Computed values

Mo2Si (P6222) by DFT (r2SCAN) => formation enthalpy -0.3 eV/atom
orthorhombic iridium tin antimonide Ir2SnSb (#26) by DFT (r2SCAN) => formation enthalpy -0.3 eV/atom
monoclinic thallium gallium aluminum iodide TlGa3Al4I16 (#3) by HSEsol => formation enthalpy -0.7 eV/atom
tetragonal beryllium cadmium tin arsenide BeCdSn2As4 (#121) by HSE06+D3 => formation enthalpy -0.2 eV/atom
kesterite copper zinc germanium sulfide by DFT (r2SCAN) => formation enthalpy -0.6 eV/atom
orthorhombic bismuth beryllium oxide Bi2BeO4 (#70) by B3LYP => formation enthalpy -1.6 eV/atom
monoclinic cesium silver tantalum telluride Cs2AgTaTe4 (#5) by r²SCAN+rVV10 => formation enthalpy -0.8 eV/atom
tetragonal zinc vanadium nitride ZnVN2 (#122) by DFT (r2SCAN) => formation enthalpy -0.7 eV/atom
CsInWO4BrCl (C2/m) by hybrid DFT (HSE06) => formation enthalpy -1.9 eV/atom
CaNb2O6 (C2/m) by DFT (r2SCAN) => formation enthalpy -3.1 eV/atom [lab value: CaNb2O6 (Pbcn): formation enthalpy = -2664 kJ/mol (powder, 298.15 K)]
Mo2Ge (I4/mcm) by DFT (r2SCAN) => formation enthalpy 0.0 eV/atom
rhombohedral Mg2Hf2C3N8 (#166) by DFT (r2SCAN) => formation enthalpy -1.0 eV/atom
tetragonal Be4As2Te (#119) by DFT (r2SCAN) => formation enthalpy -0.2 eV/atom
V7SbO20 (P1) by r²SCAN+rVV10 => formation enthalpy -2.4 eV/atom
orthorhombic Sc-Zr compound Sc3Zr2 (#63) by r²SCAN+rVV10 => formation enthalpy 0.0 eV/atom
tetragonal ordered Mg0.5Zn0.5Te (#122) by DFT (r2SCAN) => formation enthalpy -0.8 eV/atom